When IrPdNi2Ge2 (P4mm) is calculated with r2SCAN, the mean atomic volume is 13.2 A^3/atom. We ran HSE06 on tetragonal Na2Fe2OS2 (I4/mmm) (remark: doubtful) and found that its calculated band gap Eg is 1.82 eV. We ran SCAN+rVV10 on rhombohedral gadolinium scandium oxide (GdScO2) (R-3m) and found that its magnetic moment is 1.75 μB/atom. We ran PBEsol on rhombohedral In3GaP3Sb (R3m) (under uniaxial strain of +3% in the [1-100] direction) and found that its lowest zone-center optical phonon frequency (negative if imaginary) is 36.90 cm^-1. We ran r2SCAN on cubic cesium rubidium vanadium nitride (CsRbV2N4) (F-43m) ([110] axis strained by +2%, remaining dimensions unchanged) and found that its calculated band gap Eg is 0.73 eV. We ran SCAN+rVV10 on MgHfO3 (R-3) (remark: doubtful) and found that its directionally averaged hole effective mass (harmonic mean) is 2.078 m0. When orthorhombic VPd5 intermetallic (Cmmm) is calculated with rev-vdW-DF2 (remark: doubtful: it includes the strain energy of another functional's geometry), the ΔHf is -0.21 eV/atom. We ran r2SCAN on rhombohedral strontium thorium chloride (SrThCl6) (R-3) (remark: without LO-TO splitting) and found that its highest-frequency Γ mode without LO–TO splitting is 302 cm^-1. When rhombohedral bismuth scandium aluminum nitride (Bi2Sc2AlN5) (R3m) is calculated with PET-OMat-S (machine-learned potential), the Voigt–Reuss–Hill shear modulus is 74.79 GPa, the Young's modulus E in the Hill approximation is 191.9 GPa, the c11 is 246.4 GPa, the c12 is 112.6 GPa, the c13 is 74.52 GPa and the c33 is 309.4 GPa. When tetragonal magnesium cadmium oxide (MgCd4O5) (I4/m) (+2% (100) biaxial strain, out-of-plane dimension fixed) is calculated with r2SCAN (remark: without LO-TO splitting), the highest-frequency Γ mode without LO–TO splitting is 426 cm^-1. When rhombohedral vanadium iron fluoride (VFeF6) (R-3) (-2% equibiaxial strain in (0001)) is calculated with HSE12, the mean atomic volume is 13.0 A^3/atom. When V3B4 (Immm) (+1% uniaxial strain along [100]) is calculated with r2SCAN, the mean atomic volume is 8.5 A^3/atom. As measured, unstrained V3B4 (Immm) has a volume of 8.52 Å³/atom (diffraction). We ran MACE-MPA-0 (machine-learned potential) on rhombohedral magnesium mercury zinc telluride (MgHg3ZnTe5) (R3m) (under uniaxial strain of -2.4% in the [11-20] direction) and found that its lowest zone-center optical phonon frequency (negative if imaginary) is 18.55 cm^-1. When Ta2NbN3 (P-62c) is calculated with PBEsol, the lowest zone-center optical phonon frequency (negative if imaginary) is 151.6 cm^-1. We ran MACE-MPA-0 (machine-learned potential) on rhombohedral strontium lead tin oxide (SrPbSn2O6) (R3) and found that its ΔHf is -1.98 eV/atom. When Pb2Zn3CdO6 (C2) is calculated with PBEsol (remark: doubtful), the directionally averaged hole effective mass (harmonic mean) is 0.909 m0. When tetragonal RbBa2SbO (P4/mmm) (in the unit cell of KBa2SbO) is calculated with ωB97X, the calculated band gap Eg is 4.73 eV. We ran r2SCAN on orthorhombic Ga2AlNP2 (Imm2) and found that its cell parameter a is 3.613 angstrom, its cell parameter along the b axis is 3.671 angstrom, its lattice parameter c is 15.08 angstrom, its mass per unit volume is 4.023 g/cm^3, its average nearest-neighbor distance ⟨dNN⟩ is 2.163 angstrom and its distance from nitrogen to the closest atom in its first coordination shell is 1.994 angstrom. When Li2BaAsP (I4mm) is calculated with PET-MAD-S 1.6 (machine-learned potential), the c44 is 45.31 GPa, the νH is 0.146, the longitudinal wave speed cL in a polycrystal is 4.861 km s⁻¹, the polycrystalline transverse sound velocity is 3.129 km s⁻¹ and the Debye temperature ΘD from the average sound velocity is 371.2 K. We ran r2SCAN+D3(BJ) on K2Li2SeTe (P4mm) and found that its mean atomic volume is 26.4 A^3/atom. We ran PBEsol+SOC on tetragonal TiTaMg2 intermetallic (P4/mmm) and found that its calculated band gap Eg is 0.00 eV. When cubic HfScTa4 intermetallic (F-43m) is calculated with PET-OMat-S (machine-learned potential) (remark: without LO-TO splitting), the highest-frequency Γ mode without LO–TO splitting is 203 cm^-1. We ran r2SCAN+rVV10 on trigonal Cd3Zn3S2Se4 (P3m1) and found that its calculated lowest direct bandgap is 1.176 eV. When trigonal InAl2NAs2 (P3m1) is calculated with PET-OMAD-S (machine-learned potential), the mean atomic volume is 20.1 A^3/atom.